Computed values

A15 Zr3Sn (space group Pm-3n) by DFT-r2SCAN -> minimum optical phonon frequency ω_min at the Γ point (imaginary modes negative) 91.24 cm-1
SiCl3 (space group #12) by rev-vdW-DF2 -> minimum optical phonon frequency ω_min at the Γ point (imaginary modes negative) 26.93 cm-1
rhombohedral silver bismuth selenide (space group #166) by PET-MAD-S 1.6 (machine-learned potential) -> minimum optical phonon frequency ω_min at the Γ point (imaginary modes negative) 58.86 cm-1
Ti2NCl (space group #187) by PET-OMAD-S (machine-learned potential) -> minimum optical phonon frequency ω_min at the Γ point (imaginary modes negative) 213.5 cm-1
Li2NbBiO6 (space group #148), (11-20) plane strained biaxially by -1% by PET-MAD-S 1.6 (machine-learned potential) -> minimum optical phonon frequency ω_min at the Γ point (imaginary modes negative) 66.04 cm-1
VTiCN (space group P4/mmm) by SevenNet-0 (machine-learned potential) -> minimum optical phonon frequency ω_min at the Γ point (imaginary modes negative) 167.9 cm-1
Cs2LiBiCl6 (space group #123) by DFT-PBE -> minimum optical phonon frequency ω_min at the Γ point (imaginary modes negative) -42.88 cm-1
zirconium ditelluride (ZrTe2) (space group #164) by vdW-DF2 -> minimum optical phonon frequency ω_min at the Γ point (imaginary modes negative) 70.32 cm-1
LaPd2Si3 (space group #191), in the LaPd2Ga3 lattice by DFT-PBEsol -> minimum optical phonon frequency ω_min at the Γ point (imaginary modes negative) 42.25 cm-1
PbSi3C2Ge2 (space group Cmm2) by GFN1-xTB (tight binding) -> minimum optical phonon frequency ω_min at the Γ point (imaginary modes negative) 39.98 cm-1
NaLuO2 (space group #141) by DFT-PBE -> minimum optical phonon frequency ω_min at the Γ point (imaginary modes negative) 82.26 cm-1, ε_∞ (isotropic average) 3.638, mean long-wavelength refractive index 1.907, signed birefringence (n_ε − n_ω) 0.016
Sc2GaAlO6 (space group #146) by MACE-MPA-0+D3(BJ) (machine-learned potential) -> minimum optical phonon frequency ω_min at the Γ point (imaginary modes negative) 191.9 cm-1
CdHgSSe (space group #156) by DFT-r2SCAN -> minimum optical phonon frequency ω_min at the Γ point (imaginary modes negative) 25.47 cm-1
Ti12Zn2TlSn (space group #187) by MACE-MPA-0 (machine-learned potential) -> minimum optical phonon frequency ω_min at the Γ point (imaginary modes negative) 68.83 cm-1
HgZnSe2 (space group P3m1) by Stillinger-Weber (force field) -> minimum optical phonon frequency ω_min at the Γ point (imaginary modes negative) 56.38 cm-1
Föppl-structure lithium peroxide, [11-20] axis strained uniaxially by +0.8% by DFT-PBE -> minimum optical phonon frequency ω_min at the Γ point (imaginary modes negative) 126.5 cm-1, ε_∞ (isotropic average) 3.158, mean long-wavelength refractive index 1.777
L12 PtNi3 (space group Pm-3m), on the lattice of PtCu3 by DFT-PBE -> minimum optical phonon frequency ω_min at the Γ point (imaginary modes negative) 132.2 cm-1
HfZr3Si4 (space group #25) by PET-OMAD-S (machine-learned potential) -> minimum optical phonon frequency ω_min at the Γ point (imaginary modes negative) -116.5 cm-1
SrCdZnAs2 (space group P3m1), +3% biaxial strain in the (0001) plane by SevenNet-l3i5 (machine-learned potential) -> minimum optical phonon frequency ω_min at the Γ point (imaginary modes negative) 58.71 cm-1
MgCdTe2 (space group #123), [001] axis strained uniaxially by -0.5% by DFT (LDA) -> minimum optical phonon frequency ω_min at the Γ point (imaginary modes negative) 28.76 cm-1
MgH2O2, sheet by PET-OMat-S (machine-learned potential) -> minimum optical phonon frequency ω_min at the Γ point (imaginary modes negative) 262.6 cm-1
MnSe (space group P63/mmc), at 4 GPa by revPBE (remark: not the ground state; doubtful: it relaxed to a cell whose proportions differ from the given one's by over 8%) -> minimum optical phonon frequency ω_min at the Γ point (imaginary modes negative) 125.6 cm-1
4H-silicon carbide (space group #186), (0001) plane strained biaxially by -1% by DFT-PBEsol -> minimum optical phonon frequency ω_min at the Γ point (imaginary modes negative) 188.3 cm-1, ε_∞ (isotropic average) 7.173; vs measured: unstrained SiC (4-layer polytype, P63mc): electronic permittivity = 6.56 (in the basal plane, long-wavelength limit of Cauchy fit to measured indices)
HfGe5N8 (space group #82) by PET-MAD-S 1.6 (machine-learned potential) -> minimum optical phonon frequency ω_min at the Γ point (imaginary modes negative) 78.01 cm-1